Computed values

Pb4MgTi2WO12 (#139) by DFT-r2SCAN => mass density 8.81 g/cc, formation energy with respect to competing phases 26 meV atom⁻¹, cohesive energy (E_coh) 5.52 eV atom⁻¹
MnI2 (#58) by r2SCAN+U => maximum magnetic moment on an individual atom 4.64 μ_B, saturation magnetisation μ_0M_s 0.00 T, lowest energy among non-FM spin configurations, referenced to FM -8 meV per magnetic atom [measured: MnI2 (hexagonal, P-3m1): ordered moment = 4.6 μB (for Mn, neutron diffraction)]
Sc4Rh3Ge4 (#12) by DFT-r2SCAN => calculated E_gap 0.00 eV
KFeOF2 (#123) by DFT-PBE => calculated direct gap Eg^dir 0.43 eV
BIBO (BiB3O6) by HSEsol => calculated direct gap Eg^dir 5.83 eV, calculated fundamental gap including spin–orbit effects 4.98 eV, mass density 4.95 g/cc, formation energy with respect to competing phases 36 meV atom⁻¹ [measured: band gap = 4.55 eV (single crystal), density = 5.01 g/cm³]
KAu2 (#227) by DFT-r2SCAN => calculated E_gap 0.00 eV
BaMg2Ge2 (#139) by DFT-r2SCAN => total magnetic moment per atom 0.00 μB per atom
La2Be2I (#194) by DFT-PBE => atomic volume 25.6 Å3/atom
Tb2CuGe4O12 (#2) by DFT-r2SCAN => atomic volume 13.3 Å3/atom [measured: volume = 13.33 Å³/atom (diffraction)]
K2CuO2 (Cmmm) by r2SCAN+rVV10 => atomic volume 15.2 Å3/atom
La6Mn4P4O7 (Cm) by DFT-r2SCAN => maximum magnetic moment on an individual atom 3.71 μ_B, saturation magnetisation μ_0M_s 0.00 T, lowest energy among non-FM spin configurations, referenced to FM -522 meV per magnetic atom
LuFe2Si2 (Pbcm) by DFT-r2SCAN => shear modulus 104 GPa, tensile modulus 248 GPa